DFT results

Crystal, Symmetry, Method, Remark, Heat of formation [eV per atom], expt.
Mg₃Be₃Se₄Te₂, P3m1, DFT-HSE06, -, -0.91, -
Hf₃MoN, Pm3̄m, DFT-PBEsol, -, -0.69, -
Mg₆SeTe₅, R3, PBEsol+D3(BJ), doubtful: it includes the strain energy of another functional's geometry, -0.81, -
ZrCuGaAl, Pmmm, MS1, doubtful: it includes the strain energy of another functional's geometry, -0.49, -
Fr₂KYI₆, Fm3̄m, LDA+SOC, -, -1.75, -
cesium lithium sulfate (CsLiSO₄), F4̄3m, PBEsol+D3(BJ), -, -2.05, -
Sc₂TiPt₃, Immm, DFT-HSE06, -, -1.31, -
Na2SrAsF, P4/mmm, DFT (LDA), -, -1.76, -
Ta₃Nb₃Cd₃Ag, Amm2, WC, -, 0.11, -
InAl₆Sb₃As₄, C2/m, PET-MAD-S 1.6 (machine-learned potential), -, -0.12, -
Fe₃Ti₂Si, P3̄m1, DFT (LDA), -, -0.75, "Fe3Ti2Si (alloy, P63/mmc): formation enthalpy = -335.4 kJ/mol (isoperibolic calorimetry)"
SrCaLi2P2, P-3m1, PET-MAD-S 1.6 (machine-learned potential), -, -1.18, -
Fr₂Rb₄IBr₅, C2/m, DFT-r2SCAN, -, -2.02, -
K₂HfBrI₅, I4mm, DFT-r2SCAN, -, -1.57, -
CsKAuSb, P21/m, r²SCAN+D3(BJ)-ATM, doubtful: it includes the strain energy of another functional's geometry, -0.62, -
tribarium silicate (Ba₃SiO₅), P4̄3m, AM05, doubtful: it includes the strain energy of another functional's geometry, -2.88, -
zirconium monoboride (ZrB), Cmcm, DFT-r2SCAN, -, -0.74, -
SrAgGa, Imm2, DFT-PBEsol, -, -0.41, -
Ga7P5As2, R3m, DFT-r2SCAN, -, -0.50, -
CaO3, Aea2, optB88-vdW, -, -1.78, -
AgSbSe, Pnma, DFT-PBEsol, -, -0.04, -
V₂Ru₃Cu, P4/mmm, r²SCAN+rVV10, -, -0.23, -
LaRhGe, P6̄m2, DFT (LDA), doubtful: it includes the strain energy of another functional's geometry, -0.81, -
V₄ZnSnC₂, P6̄m2, DFT-HSE06, -, -0.42, -